DFT results

GGA-PBE run on cubic indium titanium oxide (InTiO₃) [Pm3̄m, cubic] finished: incompressibility = 173 GPa
GGA-PBE run on cubic hafnium nitride (HfN) [Fm3̄m, cubic], cell parameters taken from TiN finished: incompressibility = 587 GPa [experiment: unstrained HfN (rock salt, Fm-3m): bulk modulus 306 GPa]
r²SCAN run on hexagonal yttrium gallium oxide (YGaO₃) [P6₃cm, hexagonal], cell parameters taken from ScGaO₃ finished: incompressibility = 275 GPa
PET-OMat-S (machine-learned potential) run on Ga3ScAl2N6 [P31m] finished: incompressibility = 169 GPa
SevenNet-0+D3(BJ) (machine-learned potential) run on HgI2-type ZnCl₂ finished: incompressibility = 17 GPa [experiment: ZnCl2 (low-pressure phase): bulk modulus 15.1 GPa]
GGA-PBE run on hexagonal tantalum tungsten nitride (TaW₂N₃) [P6̄m2, hexagonal] finished: incompressibility = 364 GPa
MACE-MPA-0 (machine-learned potential) run on tetragonal Mn-Co-Ni compound Mn₂CoNi₂ [I4mm, tetragonal] finished: incompressibility = 187 GPa
GGA-PBEsol run on trigonal magnesium cadmium zinc oxide (MgCdZnO₃) [P3̄m1, trigonal], P3̄m1-ordered, unlike-pair fraction 33% finished: incompressibility = 161 GPa
MEAM (force field) run on tetragonal Mn-Fe-Co-Ni compound MnFeCo₃Ni₃ [P4̄m2, tetragonal] finished: incompressibility = 195 GPa
PET-OMat-S (machine-learned potential) run on Cs2AgAlBr6 [Fm-3m] finished: incompressibility = 22 GPa
GGA-PBEsol run on 2H-SiGe finished: incompressibility = 81 GPa
GGA-PBEsol run on A-type Y₂O₃ [P3̄m1, trigonal] finished: incompressibility = 151 GPa [experiment: Y2O3 (C-type cubic bixbyite, Ia-3): bulk modulus 147 GPa (powder, high-pressure XRD)]
SevenNet-0 (machine-learned potential) run on orthorhombic mercury zinc fluoride (HgZnF₄) [Cmmm, orthorhombic] finished: incompressibility = 85 GPa
PET-OMat-S (machine-learned potential) run on cubic Li-Au compound Li₃Au [Fm3̄m, cubic] finished: incompressibility = 35 GPa
GFN1-xTB (tight binding) run on IrCo2NiSi8 [C2/m] finished: incompressibility = 141 GPa
MACE-MPA-0 (machine-learned potential) run on monoclinic ruthenium palladium nickel silicide (Ru₆PdNiSi₄) [Pm, monoclinic] finished: incompressibility = 253 GPa
GGA-PBE run on BeZn2S2Se [P3m1] finished: incompressibility = 70 GPa
GGA-PBE run on palladinite (PdO) finished: incompressibility = 158 GPa
SevenNet-0+D3(BJ) (machine-learned potential) run on monoclinic hafnium platinum selenide (HfPtSe₄) [P2/m, monoclinic] finished: incompressibility = 52 GPa
SevenNet-0 (machine-learned potential) run on monoclinic SnC₃O₈ [C2, monoclinic] finished: incompressibility = 87 GPa
PET-OMat-S (machine-learned potential) run on rhombohedral C₅SiN₈ [R3̄m, rhombohedral] finished: incompressibility = 250 GPa
PET-OMat-S (machine-learned potential) run on orthorhombic niobium tungsten molybdenum oxide (Nb₂WMoO₈) [Cmm2, orthorhombic] (remark: doubtful: it relaxed to a cell whose proportions differ from the given one's by over 8%) finished: incompressibility = 193 GPa
PET-OMAD-S (machine-learned potential) run on orthorhombic silver niobium selenide (Ag₃NbSe₄) [Imm2, orthorhombic] finished: incompressibility = 21 GPa
PET-MAD-S 1.6 (machine-learned potential) run on fcc Ca [Fm-3m] finished: incompressibility = 18 GPa [experiment: bulk modulus 17.5 GPa (298 K)]